First-principles data

| Formula | Symmetry | System | expt. | Method | Work function φ [eV] |
|---|---|---|---|---|---|
| Ba-Pt-Zn compound BaPt<sub>3</sub>Zn<sub>2</sub> | P6/mmm | (11-21) slab | - | r2SCAN+rVV10 | 3.77 |
| Zr2Nb | P-3m1 | (11-20) surface | - | DFT-r2SCAN | 4.23 |
| Mo<sub>2</sub>TcGe (molybdenum technetium germanide) | P4<sub>2</sub>/mmc | (2 1 0) slab | - | DFT-PBEsol | 4.46 |
| NiCu4Al5 | C2/m | (010) surface, no spin | - | DFT-r2SCAN | 4.77 |
| Hf-Zn-Al compound HfZn<sub>2</sub>Al | P4/mmm | (1 1 3) slab | - | DFT-PBEsol | 4.04 |
| TlNbSe<sub>3</sub> (thallium niobium selenide) | Cmc2<sub>1</sub> | (0 1 0) slab | - | r2SCAN+rVV10 | 5.15 |
| Nb-Mo-Tc compound NbMo<sub>2</sub>Tc<sub>3</sub> | P-3m1 | (10-11) slab | - | r2SCAN+rVV10 | 4.31 |
| La-Pt-Ag compound LaPt<sub>4</sub>Ag | F-43m | (1 0 0) slab | - | DFT-r2SCAN | 4.65 |
| Mn3Bi2Sb | P63/mmc | (10-13) surface | - | DFT-r2SCAN | 4.00 |
| Re3H | Immm | (110) surface | - | r2SCAN+rVV10 | 4.86 |
| Mg-Pd compound Mg<sub>2</sub>Pd | P6<sub>2</sub>22 | (0001) slab | - | DFT-r2SCAN | 4.20 |
| Lu-Ga compound LuGa<sub>3</sub> | P6<sub>3</sub>/mmc | (20-21) slab | - | DFT-r2SCAN | 4.12 |
| Sc<sub>12</sub>C<sub>5</sub>S<sub>7</sub> | P-31m | (11-20) slab | - | DFT-r2SCAN | 3.63 |
| Hf<sub>2</sub>Si<sub>3</sub> (hafnium silicide) | I-4m2 | (1 1 4) slab | - | r2SCAN+rVV10 | 4.39 |
| C40 tantalum disilicide | - | (10-12) slab | TaSi2 (P6422): work function 4.75 eV | DFT-r2SCAN | 4.87 |
| molybdenum(III) oxide | R-3c | (10-17) slab | - | DFT-r2SCAN | 4.12 |